Calculated properties

## BaCd2P2 (space group P-3m1), (11-20) surface, 6.7 Å film
r²SCAN results
electron affinity: 3.11 eV

## monoclinic ordered Sn₀.₅Ge₀.₅BrI (space group P2/m), atomically thin sheet, 3L
HSE06@PBE results
electron affinity: 3.99 eV

## half-Heusler ScNiSb (space group F-43m), (110) surface, 10.7 Å film
r²SCAN results
electron affinity: 3.82 eV

## (1 1 0)-oriented zincblende aluminium antimonide surface, film 19.8 angstroms in thickness
rSCAN results
electron affinity: 4.20 eV
experiment: electron affinity 3.65 eV (single crystal, (110) face, photoelectric threshold minus gap)

## (112̄0)-oriented trigonal CdHgZnSe₃ surface (space group P3m1), film 8.6 angstroms in thickness
PBEsol results
electron affinity: 4.54 eV

## karrooite (magnesium dititanate), (0 1 0) surface plane, film 9.8 angstroms in thickness
TPSS results
electron affinity: 5.07 eV

## MgLiP (space group P-62m), (10-10) surface, 17.0 Å film
HSE06@PBE results
electron affinity: 3.14 eV

## rhombohedral Zn₂PBr (space group R3m), atomically thin sheet, 3L
PBE+D2 results
remark: doubtful
electron affinity: 4.11 eV

## (1 0 0)-oriented orthorhombic Ga₂AlAsSb₂ surface (space group Imm2), film 8.6 angstroms in thickness
HSE06@PBE results
electron affinity: 3.89 eV

## (1 0 0)-oriented orthorhombic Al₃N₂As surface (space group Imm2), film 8.2 angstroms in thickness
PBE+D3(BJ) results
electron affinity: 3.65 eV

## (112̄0)-oriented rhombohedral ordered Cd₀.₅Zn₀.₅S surface (space group R3m), film 7.9 angstroms in thickness
PBEsol results
electron affinity: 4.06 eV

## (1 1 0)-oriented beta-gallium mononitride surface, film 9.7 angstroms in thickness
PBE results
electron affinity: 4.30 eV
experiment: GaN (wurtzite, P63mc): electron affinity 4.1 eV (298 K)

## CuPt-ordered In2PAs (space group R3m), (11-20) surface, 6.3 Å film
PBE+D4 results
electron affinity: 4.53 eV

## (112̄0)-oriented rhombohedral ordered LiTa₀.₅Nb₀.₅O₃ surface (space group R3̄), film 10.4 angstroms in thickness
PBE results
remark: doubtful: the cells may differ in a second way, such as a distortion that only some of them made, so their differences needn't come from the stated change
electron affinity: 3.55 eV

## (112̄0)-oriented A-type yttrium sesquioxide surface, film 7.3 angstroms in thickness
PBE results
electron affinity: 1.60 eV
experiment: Y2O3 (Ia-3): electron affinity 1.84 eV

## (112̄0)-oriented trigonal MgCd₂SeTe₂ surface (space group P3m1), film 4.5 angstroms in thickness
LDA results
electron affinity: 3.78 eV

## InAlN2 (space group R3m), (11-20) surface, 10.0 Å film
LDA results
electron affinity: 4.71 eV

## lutetium sesquioxide, (0001) surface slab, ~12 Å thick
PBE results
electron affinity: 2.76 eV

## (1 0 0)-oriented tetragonal AlB₂N₃ surface (space group I4̄m2), film 4.1 angstroms in thickness
PW91 results
electron affinity: 5.19 eV

## (0 1 0)-oriented monoclinic ordered YGa₀.₅Al₀.₅N₂ surface (space group Cm), film 7.0 angstroms in thickness
r²SCAN results
electron affinity: 1.80 eV

## (0 1 0)-oriented orthorhombic disilicon dinitride oxide surface (space group Cmc2₁), film 11.1 angstroms in thickness
PBE0@PBE results
electron affinity: 2.69 eV

## (1 1 0)-oriented tetragonal aluminum orthotantalate surface (space group I4₁md), film 6.9 angstroms in thickness
LDA results
electron affinity: 4.97 eV

## InI (space group Cmcm), (001) surface, 4.7 Å film
PBEsol results
electron affinity: 3.36 eV

## α-stannous selenide, atomically thin sheet, 2L
LDA results
electron affinity: 3.79 eV
experiment: SnSe (orthorhombic (GeS-type, Pnma)): electron affinity 4.03 eV ((100) face, photoemission plus optical absorption)

## (112̄0)-oriented hexagonal quicksilver surface (space group P6/mmm), film 5.6 angstroms in thickness
PBE results
electron affinity: 3.66 eV

## HfSnS4 (space group Imma), (110) surface, 5.1 Å film
PBEsol results
electron affinity: 4.91 eV

## (112̄0)-oriented rhombohedral ordered NaTa₀.₅Nb₀.₅O₃ surface (space group R3̄), film 11.1 angstroms in thickness
WC results
electron affinity: 3.55 eV

## CdCl2 (space group R-3m), sheet, 1 layer
PBEsol+D3 results
electron affinity: 3.50 eV

## YNbO4 (space group P21), (100) surface, 5.1 Å film
PBE results
electron affinity: 3.77 eV

## (1 1 0)-oriented cubic anhydrous calcium sulfate surface (space group F4̄3m), film 9.0 angstroms in thickness
PBE+D4 results
electron affinity: 2.62 eV

## rhombohedral Bi₂SeTe₂ (space group R3m), atomically thin sheet, layer count 1
HSE06@PBE results
remark: doubtful
electron affinity: 4.60 eV

## orthorhombic germanium(II) sulfide, atomically thin sheet, 2L
PBE0@PBE results
electron affinity: 2.86 eV
experiment: GeS (Pnma): electron affinity 4.11 eV (photoemission ionisation energy minus band gap)